Computed values

Q: What does optB88-vdW give for ε-Ag3Sn in Pmmn?
A: The density of states within about 0.2 eV of the Fermi level is 0.272 states/eV per atom.

In experiments on Cs2SnBr2I4 (alloy, Fm-3m), the optical gap is 1.4 eV (film, UV-vis-NIR absorption edge).
Task: estimate the HSE06@PBE result for Cs2SnBr2I4 in I4/mmm.
Answer: calculated smallest direct gap 1.135 eV

Q: What does PBE give for TiB (titanium monoboride) in Pnma?
A: The density of states within about 0.2 eV of the Fermi level is 0.491 states/eV per atom.

Q: What does PBEsol give for the (10-10) surface of LaYO3 (lanthanum yttriate) in R32 (d_slab = 6.9 Å)?
A: The ionization potential is 4.4 eV.

Task: estimate the PBE+D3(BJ) result for a free-standing 2D crystal of 3R-moly disulfide (2-layer).
Answer: cleavage energy 0.5 J/m²

Task: estimate the RPBE result for the Ga_{Sn} defect in SnSi2C3 in P3m1 (1 in every 4 substituted) (remark: doubtful: it includes the strain energy of another functional's geometry).
Answer: substitution energy -0.9 eV

When MnFeP (Pnma) is measured, the ordered moment is 2.6 μB (for Mn).
Q: What does LDA give for Fe2P-type MnFeP?
A: The density of states within about 0.4 eV of the Fermi level is 0.739 states/eV per atom, the spin polarisation near the Fermi level is -54.83 % and the largest spin moment on one atom is 2.664 μB.

Q: What does PBE give for the neutral V_{Rh} defect in IrRhAl4 in I4/mmm (simulation box of 24 atoms)?
A: The mean outward shift of the defect site's first shell of neighbours is -0.024 Å and the largest shift of a host atom is 0.088 Å.